{"compound": "sarcopside Fe3(PO4)2", "space_group": "No. 14", "method": "DFT-HSE06", "atomic volume [Å³ per atom]": 11.7, "measured": "volume = 11.48 Å³/atom (10 K, diffraction)"}
{"compound": "Tl8PbSnTe6", "space_group": "No. 87", "method": "r2SCAN+rVV10", "incompressibility [GPa]": 33}
{"compound": "CdAlSbTe", "space_group": "No. 160", "method": "r2SCANh", "calculated smallest valence-to-conduction band separation at the same k-point [eV]": 1.93, "mass per unit volume [g/cc]": 5.08, "ΔE vs. competing phases [meV/atom]": 20}
{"compound": "RbFe2P2", "space_group": "I4/mmm", "system": "interstitial Zn", "method": "DFT-r2SCAN", "volume change on inserting one Zn atom [Å^3]": 15.7, "change in the cell's net magnetic moment due to a single zinc interstitial [μ_B]": 0.43}
{"compound": "GaGeO3", "space_group": "No. 162", "method": "a search for surface states (r2SCAN)", "remark": "may differ on a face or cut of like energy", "calculated band gap narrowing due to unoccupied surface states [eV]": 0.10, "calculated extent of occupied surface states into the band gap [eV]": 0.12, "calculated combined extension of occupied and unoccupied surface states into the gap [eV]": 0.22}
{"compound": "Hf6C5N", "space_group": "No. 12", "method": "DFT-PBEsol", "net magnetic moment μ [μB/atom]": 0.00}
{"compound": "K2TeSe2", "space_group": "No. 36", "method": "r2SCAN+rVV10", "net magnetic moment μ [μB/atom]": 0.00}
{"compound": "Ti6AuZn", "space_group": "No. 200", "method": "r2SCAN+rVV10", "mass per unit volume [g/cc]": 7.07, "ΔE vs. competing phases [meV/atom]": 10, "cohesive energy [eV atom⁻¹]": 4.63, "DOS at the Fermi level [per eV per atom]": 1.07}
{"compound": "Ag4SnSe5", "space_group": "No. 14", "method": "DFT-HSE06", "calculated E_gap [eV]": 0.00}
{"compound": "RbSnIO6", "space_group": "P6322", "method": "DFT-HSE06", "calculated E_gap [eV]": 4.24}
{"compound": "AlPO4", "space_group": "Pnma", "method": "r2SCAN+U", "formation energy [eV atom⁻¹]": -2.89, "measured": "AlPO4 (hexagonal, P3121): formation enthalpy = -1734 kJ/mol, or -2.995 eV/atom (298.15 K)"}
{"compound": "Sb2OSe2", "space_group": "No. 129", "method": "DFT-HSE06", "calculated smallest valence-to-conduction band separation at the same k-point [eV]": 0.15}
{"compound": "pyrochlore Er2Mn2O7", "method": "two-component LDA", "positron bulk lifetime τb [ps]": 134.4}
{"compound": "Heusler Co2TaGa", "method": "DFT-r2SCAN", "incompressibility [GPa]": 219}
{"compound": "BiInO3", "space_group": "No. 33", "method": "r2SCAN+rVV10", "net magnetic moment μ [μB/atom]": 0.00}
{"compound": "BaScO3", "space_group": "Pm-3m", "method": "r2SCAN+rVV10", "formation energy [eV atom⁻¹]": -3.12}
{"compound": "Hf2TaC3", "space_group": "No. 62", "method": "DFT-r2SCAN", "net magnetic moment μ [μB/atom]": 0.00}
{"compound": "Cs2Sb3Te6", "space_group": "No. 12", "method": "r2SCAN+rVV10", "formation energy [eV atom⁻¹]": -0.46}
{"compound": "Pd4Cu3", "space_group": "No. 12", "method": "DFT-r2SCAN", "mass per unit volume [g/cc]": 10.59, "ΔE vs. competing phases [meV/atom]": 90, "cohesive energy [eV atom⁻¹]": 4.03, "DOS at the Fermi level [per eV per atom]": 0.67}
{"compound": "Mg3Nb6O11", "space_group": "No. 164", "method": "DFT-HSE06", "atomic volume [Å³ per atom]": 11.7, "measured": "volume = 11.80 Å³/atom (diffraction)"}
{"compound": "Hf2GaSb3", "space_group": "P-4m2", "method": "DFT-r2SCAN", "incompressibility [GPa]": 101}
{"compound": "Ba3BiO6", "space_group": "No. 14", "method": "DFT-r2SCAN", "calculated E_gap [eV]": 0.00}
{"compound": "Sc3Ni2Si3", "space_group": "No. 63", "system": "(0 1 0) facet, no spin", "method": "r2SCAN+rVV10", "surface energy per unit area [J/m2]": 1.51}
{"compound": "Tl2TeO2F4", "space_group": "No. 12", "system": "(0 0 1) facet", "method": "r2SCAN+rVV10", "remark": "the crystal distorts in a learned potential", "depth of the valence band maximum below the vacuum level in semilocal DFT [eV]": 6.63, "semilocal EA [eV]": 3.47}
{"compound": "SmGeO", "space_group": "R-3m", "method": "vdW-DF3-opt2", "formation energy [eV atom⁻¹]": -2.24}
{"compound": "GdHO", "space_group": "Pnma", "method": "DFT-HSE06", "calculated smallest valence-to-conduction band separation at the same k-point [eV]": 4.47, "calculated electronic band gap Eg with SOC included [eV]": 3.84}
{"compound": "ZrSi26C27", "space_group": "No. 216", "system": "(1 1 0) facet", "method": "DFT-r2SCAN", "VBM depth below vacuum [eV]": 5.63}
{"compound": "HfS3", "space_group": "P21/m", "method": "r2SCAN+D4", "calculated E_gap [eV]": 1.48, "measured": "optical gap = 2.8 eV (ZrSe3 type, optical absorption)"}
{"compound": "IrB", "space_group": "P-6m2", "system": "interstitial Al", "method": "DFT-r2SCAN", "remark": "for that concentration alone, with the framework broken", "Al–host binding energy for a single guest atom [eV]": -0.32}
{"compound": "ZrAsTe", "space_group": "No. 71", "method": "r2SCAN+rVV10", "E_surf for the lowest-energy termination of the most easily formed face [J/m2]": 0.54}
{"compound": "Li2ZnSiTe4", "space_group": "No. 121", "method": "DFT-HSE06", "calculated E_gap [eV]": 1.82}
{"compound": "Sc4AsTe3", "space_group": "No. 194", "system": "(10-10) facet", "method": "DFT-r2SCAN", "remark": "on (10−10), with the saddle 0.30 eV below the gas", "r2SCAN activation energy for H2O dissociation from the gas phase [eV]": 0.00}